According to PBE+SOC, GaAlN2 in P3m1 has a calculated band gap of 3.0 eV.
According to PBE0@PBE, wurtzite GaN ((0001) biaxial strain, ε = -0.75%) has a calculated band gap of 3.6 eV. When unstrained GaN (wurtzite, P63mc) is measured, the band gap is 3.39 eV (298 K).
According to PBE, BaCaRu2O6 in P4/mmm has a calculated band gap of 0.0 eV.
According to B3LYP, WMoS2Se2 in P-6m2 (-0.5% [1-100] uniaxial strain) has a calculated band gap of 1.4 eV. When WMoS2Se2 (alloy, P63/mmc) is measured, the optical gap is 1.74 eV (nanostructure, UV-Vis absorbance).
According to GW (G0W0@PBE), the aluminum scandium oxide AlScO3 in P3m1 (4.5 GPa) has a calculated band gap of 5.7 eV.
According to PBEsol, the strontium calcium fluoride Sr2CaF6 in Immm ((001) biaxial strain, ε = +2.4%) has a calculated band gap of 6.8 eV.
According to PBE, the Pd-Co compound PdCo2 in P6_3/mmc has a calculated band gap of 0.0 eV.
At the PBE+D3(BJ) level, W3MoS2Se6 in Pm (+3% [010] uniaxial strain) shows a calculated band gap of 0.8 eV.
At the HSE06 level, the zirconium sulfide ZrS2 in Fm-3m shows a calculated band gap of 0.6 eV. Experimentally, ZrS2 (P-3m1) has a band gap of 1.82 eV.
At the PBE+D3 level, AuAlO2 in R-3m shows a calculated band gap of 0.0 eV.
At the PBEsol0 level, Cd2AsBr in P3m1 shows a calculated band gap of 0.6 eV.
According to revPBE, the cadmium nickel silicide CdNi2Si in P6_3/mmc has a calculated band gap of 0.0 eV.